crystal  symmetry  case  functional  remark  result  measured
Ga2Al3N5  Imm2  +4.5% shear strain between [001] and [100]  r²SCAN  -  theoretical band gap E_g 3.5 eV  Al0.6Ga0.4N (alloy, wurtzite, P63mc): band gap 4.72 eV (film, 295 K, optical transmission)
Pd2Co9Fe  #156  -  GGA-PBEsol  without LO-TO splitting  maximum zone-center phonon frequency (no LO-TO splitting) 294 cm-1  -
Zn3FeHf4  #123  spin-restricted  GGA-PBEsol  -  a 3.186 Å; unit-cell parameter c 13.11 Å; crystal density 12.05 g/cc; nearest-neighbor distance averaged over all atoms 2.769 Å  -
Ti2SrBaO6  #25  -  SevenNet-l3i5+D3(BJ) (machine-learned potential)  -  average volume per atom 13 Å³/atom  -
PdTa  #221  -  HSE  without LO-TO splitting  maximum zone-center phonon frequency (no LO-TO splitting) 88 cm-1  -
HgCdSe2  #122  -  B1WC  -  average volume per atom 28 Å³/atom  -
Fe7Nb6  #166  -  HISS  -  theoretical band gap E_g 0.0 eV  -
SnHgTl2S4  #5  -  r²SCAN  -  formation energy per atom -0.4 eV per atom  -